Computed values

HSE06 predicts that PdAuBi2 (P-3m1) (at 2 GPa) has a volume of 23.5 Å³/atom.

SG4 gives Ta3Co5 (Cmmm) a volume of 12.8 Å³/atom.

PBEsol gives Ag8In3Sn (R3m) (+1% uniaxial strain along [0001]) a volume of 19.5 Å³/atom.

Experiment gives Ti5Ga3 (P63/mcm) a volume of 16.55 Å³/atom (diffraction). PET-OMAD-S (machine-learned potential) predicts that Ti5Ga3 (Cmmm) has a volume of 15.5 Å³/atom.

MACE-MPA-0 (machine-learned potential) predicts that Sc2CoVO6 (R3) has a volume of 11.3 Å³/atom.

r2SCAN gives Ba4N2S (Fd-3m) a volume of 31.3 Å³/atom.

MACE-MPA-0 (machine-learned potential) gives Mg5Zr4 (I4/mmm) (+1% biaxial strain in the (110) plane) a volume of 22.9 Å³/atom.

PBEsol gives Ge4SSeTe2 (C2/m) a volume of 22.8 Å³/atom.

r2SCAN predicts that CaYAu2Ga4 (Amm2) has a volume of 19.2 Å³/atom.

r2SCAN gives Cs3PO2S2 (Imm2) a volume of 30.4 Å³/atom.

LDA predicts that KNi2Te2 (I4/mmm) has a volume of 22.2 Å³/atom.

PBEsol predicts that Mo6Ni7 (R-3m) (+2% uniaxial strain along [1-100]) has a volume of 12.5 Å³/atom.

When unstrained YN (Fm-3m) is measured, the volume is 14.50 Å³/atom (diffraction). HSE06 predicts that rocksalt yttrium mononitride (Fm-3m) (-1% biaxial strain in the (111) plane) has a volume of 14.3 Å³/atom.

PBEsol gives TiRh4ZnCdAl (P4mm) a volume of 14.2 Å³/atom.

MACE-MPA-0 (machine-learned potential) gives Na3Ag3Bi2 (R-3m) a volume of 27.5 Å³/atom.

r2SCAN predicts that SnCd2S2Se (I4mm) has a volume of 22.5 Å³/atom.

PET-OMat-S+D3(BJ) (machine-learned potential) gives TlGa3Al3Sb7 (R3m) a volume of 30.0 Å³/atom.

PET-OMat-S (machine-learned potential) gives SrCrO2 (P4/mmm) (remark: not the ground state) a volume of 14.4 Å³/atom.

PET-MAD-S 1.6 (machine-learned potential) predicts that Sr6Pt2Au (P-31m) (+1.2% biaxial strain in the (0001) plane) has a volume of 39.6 Å³/atom.

PET-MAD-S 1.6 (machine-learned potential) predicts that CaRh3Ge2 (P6/mmm) (-2% uniaxial strain along [0001]) has a volume of 17.0 Å³/atom.

LDA predicts that Cd5S2SeTe2 (I4mm) has a volume of 23.6 Å³/atom.

PBEsol gives TiV2NbO8 (C222) a volume of 11.4 Å³/atom.

In the lab, Mo (Im-3m) shows a volume of 15.57 Å³/atom (diffraction). HSEsol predicts that Mo (I4/mmm) has a volume of 15.4 Å³/atom.

PBEsol predicts that Mn4Cu3Al (Immm) (at 12 GPa) has a volume of 10.7 Å³/atom.

Experiment gives C7H9NO2S (P1) at ambient pressure a volume of 10.14 Å³/atom (295 K, diffraction). rVV10 predicts that C7H9NO2S (P1) (at 2 GPa) (remark: doubtful: the cell isn't fully relaxed) has a volume of 8.6 Å³/atom.

MACE-MPA-0 (machine-learned potential) gives BaSrCa4P4 (C2/m) a volume of 29.5 Å³/atom.

PBEsol gives Ta5C3P2 (R-3m) (-1.5% uniaxial strain along [0001]) a volume of 12.6 Å³/atom.

PBEsol gives Sr2FeNbO6 (C2/m) (+1.2% uniaxial strain along [010]) (remark: not the ground state) a volume of 12.4 Å³/atom.

mBEEF gives Co2ZrSi2 (I4/mmm) (-2% uniaxial strain along [100]) a volume of 12.9 Å³/atom.

PET-OMat-S (machine-learned potential) gives Pt5Sn2 (P4/mmm) a volume of 18.0 Å³/atom.

PBEsol gives Y3AlO6 (R3) (at 6 GPa) a volume of 12.0 Å³/atom.

MS0 predicts that ordered cubic perovskite lead indium niobate has a volume of 13.9 Å³/atom.